LaRbO₂ (R-3m, No. 166)
functional: LDA
volume: 18.7 Å³/atom
measured: volume 19.82 Å³/atom (diffraction)

wurtzite ZnS (P6₃mc, No. 186)
functional: LDA
volume: 18.5 Å³/atom
measured: volume 19.81 Å³/atom (diffraction)

PtMo (P4/mmm, No. 123)
functional: MACE-MPA-0 (machine-learned potential)
volume: 15.4 Å³/atom

Zn₆S₄TeSe (R3, No. 146)
functional: PBEsol
volume: 21.0 Å³/atom

PtTiSi (F-43m, No. 216)
functional: PBE
volume: 17.1 Å³/atom

hexagonal CdTe, B4-type starting model
functional: r2SCAN
volume: 35.3 Å³/atom
measured: CdTe (F-43m): volume 34.01 Å³/atom (diffraction)

Sn₃HfO₈ (P-42m, No. 111)
functional: SevenNet-l3i5 (machine-learned potential)
volume: 11.8 Å³/atom

BaPbSn2O6 (I-42m)
functional: MACE-MPA-0 (machine-learned potential)
volume: 14.3 Å³/atom

Ir₂Fe₃Cr₃ (P-6m2, No. 187)
functional: r2SCAN+rVV10
volume: 11.5 Å³/atom

ordered Sn₀.₇₅Ge₀.₂₅O₂ (P2, No. 3)
functional: PBE
volume: 11.9 Å³/atom

Cu₂Au (I4/mmm, No. 139), +1% axial strain in the [110] direction
functional: PET-MAD-S 1.6 (machine-learned potential)
volume: 13.6 Å³/atom

FeBiO₃ (R3c, No. 161)
functional: PET-OMat-S (machine-learned potential)
remark: not the ground state
volume: 12.9 Å³/atom
measured: volume 12.48 Å³/atom (diffraction)

Hg₆SeTe₅ (P3m1, No. 156)
functional: Stillinger-Weber (force field)
volume: 32.7 Å³/atom

InTi₃N₄ (Pm-3m, No. 221)
functional: PET-MAD-S 1.6 (machine-learned potential)
volume: 10.4 Å³/atom

WTiC₂ (P4/mmm, No. 123)
functional: r2SCAN
volume: 10.2 Å³/atom

InPdK (F-43m, No. 216)
functional: SevenNet-0 (machine-learned potential)
volume: 28.0 Å³/atom

Bi2Te3 (R-3m), +2.4% biaxial strain in the (0001) plane
functional: PBE+D3
volume: 35.1 Å³/atom
measured: unstrained Bi2Te3 (R-3m): volume 33.95 Å³/atom (diffraction)

HfRbCsI₆ (F-43m, No. 216)
functional: PBEsol
volume: 42.0 Å³/atom

24R-SiC (R3m)
functional: PBEsol
volume: 10.5 Å³/atom
measured: volume 10.37 Å³/atom (24-layer polytype, diffraction)

ordered In₀.₈Al₀.₂P₀.₆As₀.₄ (R3m, No. 160)
functional: GFN1-xTB (tight binding)
volume: 25.5 Å³/atom

Li2CuSb (F-43m)
functional: WC
volume: 15.6 Å³/atom

Ag2CuAl (Pmm2)
functional: PBE
volume: 15.7 Å³/atom

ordered HfSnS₃.₅Se₀.₅ (Cm, No. 8)
functional: PBEsol
volume: 23.1 Å³/atom

rock salt GaN (Fm-3m, No. 225)
functional: r2SCAN
volume: 9.4 Å³/atom
measured: GaN (P63mc): volume 11.52 Å³/atom (diffraction)

NiTbO₃ (Pnma, No. 62)
functional: PBE+U
volume: 11.0 Å³/atom

MnCd₃S₄ (Amm2, No. 38)
functional: PBE
volume: 25.0 Å³/atom

TiNa₄P₂O₉ (Cmme, No. 67)
functional: PET-OMAD-S (machine-learned potential)
volume: 13.0 Å³/atom

TaBiSr₂O₆ (Pmm2, No. 25), at a pressure of 6 GPa
functional: LDA
volume: 15.0 Å³/atom

B2 AuY (Pm-3m, No. 221)
functional: r2SCAN
volume: 23.0 Å³/atom
measured: volume 22.54 Å³/atom (diffraction)

VHfS₄ (P-3m1, No. 164)
functional: rev-vdW-DF2
volume: 19.6 Å³/atom

beta-Fe₂PO₅ (I4₁/amd, No. 141)
functional: PBEsol
volume: 11.1 Å³/atom
measured: volume 11.08 Å³/atom (293 K, diffraction)

rhombohedral NbKO₃, +1% axial strain in the [0001] direction
functional: PBE
volume: 13.5 Å³/atom
measured: unstrained NbKO3 (P4mm): volume 12.98 Å³/atom (diffraction)